{"compound": "orthorhombic lithium hexafluoroaluminate", "method": "the RPA on the volume (on r2SCAN's orbitals)", "RPA atomic volume [A^3/atom]": 9.38}
{"compound": "K₂Ge(OH)₆", "space_group": "R3̄", "method": "the RPA on the volume (on r2SCAN's orbitals)", "RPA atomic volume [A^3/atom]": 9.75}
{"compound": "lithium magnesium germanate", "space_group": "Pmn2₁", "method": "the RPA on the volume (on r2SCAN's orbitals)", "RPA atomic volume [A^3/atom]": 10.72}
{"compound": "CuMg₂GaS₄", "space_group": "I4̄2m", "method": "the RPA on the volume (on r2SCAN's orbitals)", "RPA atomic volume [A^3/atom]": 20.66}
{"compound": "Cu₂MgGeTe₄", "space_group": "I4̄2m", "method": "the RPA on the volume (on r2SCAN's orbitals)", "RPA atomic volume [A^3/atom]": 28.38}
{"compound": "SrRh₂H₇", "space_group": "Cmmm", "method": "the RPA on the volume (on r2SCAN's orbitals)", "RPA atomic volume [A^3/atom]": 8.76}
{"compound": "LiMgAs", "space_group": "F-43m", "method": "the RPA on the volume (on r2SCAN's orbitals)", "RPA atomic volume [A^3/atom]": 19.61}
{"compound": "YCuSi", "space_group": "P6₃/mmc", "method": "the RPA on the volume (on r2SCAN's orbitals)", "RPA atomic volume [A^3/atom]": 18.38, "experiment": "volume 18.49 Å³/atom (diffraction)"}
{"compound": "Th2TiAl3", "space_group": "R-3m", "method": "the RPA on the volume (on r2SCAN's orbitals)", "RPA atomic volume [A^3/atom]": 22.44}
{"compound": "Li₃BiZn₂O₆", "space_group": "C2/m", "method": "the RPA on the volume (on r2SCAN's orbitals)", "RPA atomic volume [A^3/atom]": 10.08}